SnGeBi2Se5 [Cm], (010) surface, 8.7 Å film by DFT-HSE06 → calculated lowest direct bandgap 0.828 eV
tetragonal Ca2H4Pd [#139], (100) surface plane, thickness t = 3.5 Å by HSEsol → calculated lowest direct bandgap 1.792 eV
tetragonal InO8V2Y [#119], (100) surface plane, thickness t = 7.0 Å by HISS → calculated lowest direct bandgap 5.082 eV
PH4I [P4/nmm], sheet, 2 layers by DFT (LDA) → calculated lowest direct bandgap 3.252 eV
Cs2KRhCl6 [Fm-3m], (110) surface, 14.9 Å film by DFT-PBEsol → calculated lowest direct bandgap 1.371 eV
orthorhombic B2NP [#31], (100) surface plane, thickness t = 7.2 Å by GW (G0W0 from PBEsol) → calculated lowest direct bandgap 3.416 eV
orthorhombic As2Ca [#62], (010) surface plane, thickness t = 7.6 Å by DFT-PBEsol → calculated lowest direct bandgap 0.605 eV
orthorhombic ClOTl [#59], ultrathin sheet, number of layers: 3 by HSE06+D3 → calculated lowest direct bandgap 2.450 eV
FrLuS2, thin film exposing the (11-20) face, ≈8-Å-thick layer, indices in the ordered crystal's lattice basis by DFT-HSE06 → calculated lowest direct bandgap 3.170 eV
wurtzite-derived Mg2N3Sb, (100) surface plane, thickness t = 5.1 Å by DFT-HSE06 → calculated lowest direct bandgap 2.429 eV
CdSnWO6 [P42nm], (100) surface, 9.7 Å film by DFT (LDA) → calculated lowest direct bandgap 2.274 eV
ReO3-type CaF6Zr, (001) surface plane, thickness t = 12.8 Å by HSE03 → calculated lowest direct bandgap 8.575 eV
Fr2Na3I5 [C2/m], (010) surface, 4.9 Å film by DFT-HSE06 → calculated lowest direct bandgap 4.495 eV
tetragonal AlCu2InTe4 [#121], (100) surface plane, thickness t = 9.1 Å by DFT-PBEsol → calculated lowest direct bandgap 0.685 eV
rhombohedral AsOYZn [#166], (11-20) surface plane, thickness t = 5.9 Å by HISS → calculated lowest direct bandgap 2.047 eV [experiment: bulk AsOYZn (P4/nmm): band gap = 1.9 eV (optical)]
trigonal MgPbSe3Sn [#156], (11-20) surface plane, thickness t = 4.1 Å by HISS → calculated lowest direct bandgap 2.955 eV
monoclinic PbS2Sn [#12], (010) surface plane, thickness t = 6.2 Å by HISS → calculated lowest direct bandgap 1.027 eV
trigonal CuH6IrK2 [#164], (11-20) surface plane, thickness t = 5.6 Å by DFT (LDA) → calculated lowest direct bandgap 1.994 eV
Cd2ZnSeTe2 [I-4m2], (100) surface, 4.4 Å film by DFT-HSE06 → calculated lowest direct bandgap 2.614 eV
monoclinic LaS4Tl5 [#12] by DFT-PBEsol → calculated lowest direct bandgap 1.350 eV
GeSi3 [Pmmn], (100) surface, 11.7 Å film, hydrogen-capped by DFT-HSE06 → calculated lowest direct bandgap 1.565 eV
monoclinic Ag2Ba2Se5Th [#12], (010) surface plane, thickness t = 4.3 Å by HISS → calculated lowest direct bandgap 3.072 eV
monoclinic As2Ge3P [#12], ultrathin sheet, 1-layer by HSE06+D3(BJ) → calculated lowest direct bandgap 2.395 eV, harmonic average of the effective mass of holes over crystal directions 1.266 m_0
orthorhombic AlAs5Ga4 [#44], (100) surface plane, thickness t = 6.0 Å by HSE06@PBE → calculated lowest direct bandgap 1.144 eV [experiment: Al0.2Ga0.8As (alloy, F-43m): band gap = 1.7 eV (film, host layers of quantum well solar cell)]
tetragonal Fr4HfTe4 [#121], (110) surface plane, thickness t = 21.9 Å by DFT-PBEsol → calculated lowest direct bandgap 2.107 eV
orthorhombic AgBiF2S [#63], (110) surface plane, thickness t = 11.0 Å by HSE03 (remark: doubtful: the cells may differ in a second way, such as a distortion that only some of them made, so their differences needn't come from the stated change) → calculated lowest direct bandgap 3.571 eV
orthorhombic MoSSe3W [#26], ultrathin sheet, number of layers: 3 by HSE06+D3 → calculated lowest direct bandgap 1.595 eV
monoclinic Ba2BiNbO6 [#12], (010) surface plane, thickness t = 12.0 Å by DFT-HSE06 → calculated lowest direct bandgap 3.742 eV [experiment: Ba2BiNbO6 (double perovskite, R-3): smallest direct gap = 3.24 eV (film, UV-vis transmission and reflection)]
orthorhombic GaInSe2 [#51] by DFT (LDA) → calculated lowest direct bandgap 0.452 eV
orthorhombic CuHgIS [#33], (100) surface plane, thickness t = 10.6 Å by SCAN+rVV10 → calculated lowest direct bandgap 1.245 eV
Mg2CdZn2Se5 [I-4m2], (100) surface, 6.2 Å film by DFT-r2SCAN → calculated lowest direct bandgap 2.245 eV
triclinic Re2SSeTe2 [#2] by r2SCAN+D3(BJ) → calculated lowest direct bandgap 0.976 eV